compound	symmetry	case	functional	remark	result	measured
Mn₂FeSb	F-43m, cubic	-	DFT (LDA)	doubtful: it includes the strain energy of another functional's geometry	heat of formation 0.1 eV/atom	-
Cs₂Mn₃ZrF₁₂	R-3m, rhombohedral	-	PBE+U	-	heat of formation -3.3 eV/atom	-
Co₂NiSi₆	Immm, orthorhombic	at p = 15 GPa	PET-OMAD-S (machine-learned potential)	-	volume per atom 12 A^3/atom	-
WP	Fm-3m, cubic	-	DFT (r2SCAN)	-	heat of formation 0.4 eV/atom	-
ZnGeS₃	R3m, rhombohedral	-	PBE+D3(BJ)	-	unit-cell parameter a 3.558 Å; lattice constant c 25.68 Å; volumetric mass density 4.143 g/cm³; avg. NN distance rNN 2.371 Å	-
Sr2TiIrS6	I4/m	-	DFT (LDA)	doubtful: it includes the strain energy of another functional's geometry	heat of formation -1.3 eV/atom	-
Cu₂CdPbTe₄	I-42m, tetragonal	-	PET-OMat-S (machine-learned potential)	-	volume per atom 32 A^3/atom	-
Zn₂Hg₄S₃Te₃	P3m1, trigonal	-	Stillinger-Weber (force field)	-	single-crystal elastic constant C44 17.26 GPa	-
γ-CsPbI₃	-	-	DFT (LDA)	doubtful: it includes the strain energy of another functional's geometry	heat of formation -1.3 eV/atom	formation enthalpy = -538.9 kJ/mol (solution calorimetry in DMSO)
wurtzite MgO	-	+2% equibiaxial strain in (10-10)	PET-OMAD-S (machine-learned potential)	without LO-TO splitting	maximum zone-center phonon frequency (no LO-TO splitting) 512 1/cm	unstrained MgO (rocksalt, Fm-3m): highest zone-centre phonon = 396.5 cm⁻¹ (single crystal, 295 K, infrared reflectance)
Fe₂Co₃Ni₃	P-4m2, tetragonal	-1.6% equibiaxial strain in (001)	DFT (PBEsol)	-	volume per atom 10 A^3/atom	-
MnCoGa₂	I4/mmm, tetragonal	-2.25% [001] uniaxial strain, lateral dimensions fixed	DFT (PBEsol)	-	avg. NN distance rNN 2.522 Å; smallest first-neighbour distance of cobalt 2.522 Å; longest Co–neighbour distance in the first coordination sphere 2.740 Å	-
Zr₂Ag	I4/mmm, tetragonal	at p = 1.5 GPa	DFT (PBEsol)	-	volume per atom 20 A^3/atom	Zr2Ag (I4/mmm) at ambient pressure: volume = 21.08 Å³/atom (diffraction)
Pb₂ZrTiO₆	P4mm, tetragonal	-	revTPSS	-	heat of formation -2.4 eV/atom	-
Si-XII	-	+0.5% equibiaxial strain in (0001)	SCC-DFTB (tight binding)	-	frequency of the lowest Γ-point optical mode (negative values denote imaginary frequencies) 135.2 1/cm	-
In2Ga2As3Bi	P3m1	-	DFT (PBE)	-	N(E) within ~0.2 eV of EF 0.117 states/eV per atom	-
Mg2PdZn	P4/mmm	-3% uniaxial strain along [110]	PET-OMat-S (machine-learned potential)	-	volume per atom 17 A^3/atom	-
SnSi₄C₃Ge₂	R3m, rhombohedral	-	GFN1-xTB (tight binding)	-	volume per atom 16 A^3/atom	-
W₂CoB₂	Immm, orthorhombic	at p = 2 GPa	DFT (PBE)	-	calculated electronic band gap 0.0 eV	-
Ge3ZrO8	P-4m2	-	HSE06@PBE	-	calculated lowest direct band-gap energy E_dir 3.098 eV	-
Hf₂TiN₃	Immm, orthorhombic	-	DFT (PBE)	-	unit-cell parameter a 3.158 Å; b lattice parameter 4.454 Å; lattice constant c 9.453 Å; volumetric mass density 11.16 g/cm³; avg. NN distance rNN 2.218 Å; smallest first-neighbour distance of hafnium 2.213 Å	-
InGa₃Al₂P₆	Cm, monoclinic	(100) plane strained biaxially by +2.4%, remaining dimensions unchanged	DFT (PBE)	-	direction-averaged hole mass mh (harmonic mean) 0.228 m_0; strain-induced change in total energy 13.45 meV/atom; mean in-plane stress (negative in compression) 4.007 GPa	-
LiICl₂	R-3m, rhombohedral	-	DFT (LDA)	doubtful	frequency of the lowest Γ-point optical mode (negative values denote imaginary frequencies) -158.9 1/cm	-
TiMoN2	P3m1	+1.2% biaxial strain in the (0001) plane	DFT (PBE)	-	strain component in the direction normal to (0001) -0.724 %	-